Computed values

When AlB7As8 (Imm2) is calculated with PET-OMat-S+D3(BJ) (machine-learned potential), the lowest optical phonon at the zone centre (negative if imaginary) is -235.7 cm⁻¹.

We ran r²SCAN on the hafnium zirconium oxide HfZr<sub>3</sub>O<sub>8</sub> (C222) (remark: doubtful) and found that its hole mass (harmonic mean over directions) is 1.964 m_e.

When the Co-Ni compound CoNi<sub>3</sub> (Cmmm) (-2% biaxial strain in the (001) plane) is calculated with PBEsol, the net magnetic moment is 0.91 μB/atom. When unstrained CoNi3 (alloy, Fm-3m) is measured, the saturation moment per atom is 0.9625 μB (magnetic induction).

When the Eu-Ru-Zn-Al compound Eu<sub>10</sub>Ru<sub>6</sub>Zn<sub>3</sub>Al (R3) is calculated with PBE+U, the net magnetic moment is 3.49 μB/atom.

When the barium mercury oxide BaHgO<sub>2</sub> (R-3m) is calculated with MACE-MPA-0 (machine-learned potential), the volume is 24.8 Å³/atom. Measurements on BaHgO2 (P6322) find a volume of 20.59 Å³/atom (diffraction).

We ran PBEsol on the tantalum molybdenum tungsten arsenide TaMo<sub>2</sub>WAs<sub>6</sub> (Cm) (+3% uniaxial strain along [010], other dimensions held) and found that its mean distance to the nearest neighbour is 2.542 Å, its shortest distance from W to its first shell of neighbours is 2.531 Å and its longest distance from W to its first shell of neighbours is 2.582 Å.

We ran MACE-MPA-0 (machine-learned potential) on In<sub>2</sub>KCSb (P4mm) (-1.5% biaxial strain in the (001) plane) and found that its volume is 29.0 Å³/atom.

When YZnSn (Imma) is calculated with PBEsol, the formation energy is -0.48 eV/atom.

When Nb2S5 (I4/mmm) (at 7.5 GPa) is calculated with PET-OMat-S (machine-learned potential) (remark: doubtful: it relaxed to a cell whose proportions differ from the given one's by over 8%), the volume is 26.6 Å³/atom.

When Ag9InSn2 (P-6m2) (+2.4% biaxial strain in the (11-20) plane, other dimensions held) is calculated with PBE, the mean distance to the nearest neighbour is 2.981 Å, the shortest distance from Ag to its first shell of neighbours is 2.943 Å and the longest distance from Ag to its first shell of neighbours is 3.205 Å.

We ran PBE0 on 2H-CuInO2 (P63/mmc) and found that its calculated smallest direct gap is 3.168 eV.

We ran PBE on the La-Au-Ag-Al compound La<sub>2</sub>AuAgAl<sub>6</sub> (P4mm) (-2% uniaxial strain along [010]) and found that its density of states within about 0.2 eV of the Fermi level is 0.256 states/eV per atom.

We ran LDA on cadmium chloride (R-3m) (-1.5% biaxial strain in the (0001) plane) and found that its energy relative to the unstrained cell is 2.354 meV/atom and its mean in-plane stress, positive in tension is -1.085 GPa.

When ScGe<sub>2</sub>SbSe<sub>5</sub> (P3m1) is calculated with LDA, the hole mass (harmonic mean over directions) is 0.980 m_e.

We ran SevenNet-0 (machine-learned potential) on Pt3Zn3Sn2 (Pm) (+0.8% uniaxial strain along [010]) and found that its energy relative to the unstrained cell is 0.160 meV/atom and its uniaxial stress, positive in tension is 0.349 GPa.

When GeSi5 (Imm2) is calculated with PBEsol, the calculated smallest direct gap is 0.918 eV.

We ran PBE on argutite (germania) (+1.6% uniaxial strain along [100], other dimensions held) (remark: without LO-TO splitting) and found that its highest zone-center phonon frequency is 768 cm-1. Experiment gives unstrained GeO2 (rutile, P42/mnm) a highest zone-centre phonon of 870 cm⁻¹ (single crystal, nonpolarized backscattering Raman).

We ran r2SCAN+rVV10 on niobium disulfide (R-3m) and found that its density of states within about 0.2 eV of the Fermi level is 0.595 states/eV per atom and its mean Fermi velocity is 4.504 10⁵ m/s.

We ran PBEsol on the molybdenum zirconium titanium silicide MoZrTi<sub>2</sub>Si<sub>4</sub> (Pmmm) and found that its volume is 15.0 Å³/atom.

We ran non-SCC DFTB (tight binding) on α-cristobalite silica (P4<sub>1</sub>2<sub>1</sub>2) (+2.25% shear strain between [110] and [001]) (remark: without LO-TO splitting) and found that its highest zone-center phonon frequency is 1181 cm-1. As measured, unstrained SiO2 (P41212) has a highest zone-centre phonon of 1196 cm⁻¹ (powder, infrared spectroscopy).

We ran SevenNet-0 (machine-learned potential) on the Mo-Co compound MoCo<sub>9</sub> (P-6m2) (+1.6% biaxial strain in the (0001) plane) and found that its energy relative to the unstrained cell is 7.921 meV/atom and its mean in-plane stress, positive in tension is 6.610 GPa.

When VScAs<sub>3</sub>I<sub>3</sub> (Pm) (-1.2% biaxial strain in the (001) plane) is calculated with PBE+D3(BJ), the longest distance from V to its first shell of neighbours is 2.891 Å and the strain normal to the (001) plane is 1.045 %.

When Co2Ag3 (R-3m) is calculated with PBE, the density of states within about 0.2 eV of the Fermi level is 0.914 states/eV per atom, the spin polarisation near the Fermi level is -68.72 % and the largest spin moment on one atom is 1.831 μB.

When the Sc-Ag-Cu compound Sc<sub>2</sub>AgCu (P4mm) (on the lattice of Ti2AgCu) is calculated with LDA, the density of states within about 0.2 eV of the Fermi level is 0.910 states/eV per atom and the mean Fermi velocity is 1.703 10⁵ m/s.

When ZrSi<sub>5</sub>C<sub>6</sub> (P31m) is calculated with GFN1-xTB (tight binding) (remark: doubtful), the hole mass (harmonic mean over directions) is 3.330 m_e.

We ran rev-vdW-DF2 on the tungsten molybdenum oxide WMoO<sub>6</sub> (Pm) (-1% biaxial strain in the (001) plane) and found that its volume is 12.7 Å³/atom.

When the tantalum niobium nitride TaNbN<sub>2</sub> (Imm2) is calculated with PBEsol (remark: without LO-TO splitting), the highest zone-center phonon frequency is 595 cm-1.

We ran r²SCAN on the zirconium tungsten molybdenum nitride ZrWMo<sub>2</sub>N<sub>4</sub> (P2/m) (+1.5% uniaxial strain along [010]) and found that its lattice constant a is 4.972 Å, its lattice constant b is 2.969 Å, its lattice constant c is 5.760 Å, its density is 10.22 g/cm³, its mean distance to the nearest neighbour is 2.186 Å and its shortest distance from Mo to its first shell of neighbours is 2.198 Å.

We ran optB86b-vdW on HfVTi2O8 (Cmm2) (+1% biaxial strain in the (100) plane) (remark: doubtful) and found that its spin polarisation near the Fermi level is 90.86 %.

We ran r2SCAN+rVV10 on the tantalum zirconium sulfide TaZrS<sub>4</sub> (P2/m) (on the lattice of TaPtS4) and found that its density of states within about 0.2 eV of the Fermi level is 0.355 states/eV per atom.

When the Mg-Mn-Sn compound MgMn<sub>6</sub>Sn<sub>6</sub> (P6/mmm) (-1% biaxial strain in the (0001) plane) is calculated with PBEsol, the density of states within about 0.4 eV of the Fermi level is 0.619 states/eV per atom, the spin polarisation near the Fermi level is -25.88 %, the largest spin moment on one atom is 2.276 μB, the energy relative to the unstrained cell is 3.150 meV/atom and the mean in-plane stress, positive in tension is -2.856 GPa. Experimentally, unstrained MgMn6Sn6 (P6/mmm) has an ordered moment of 2.32 μB (powder, for Mn, 2 K, neutron diffraction).

We ran PBE on the barium strontium ruthenium oxide BaSrRuO<sub>4</sub> (I4mm) (+2% biaxial strain in the (001) plane) and found that its density of states within about 0.2 eV of the Fermi level is 0.691 states/eV per atom, its energy relative to the unstrained cell is 9.392 meV/atom and its mean in-plane stress, positive in tension is 4.650 GPa.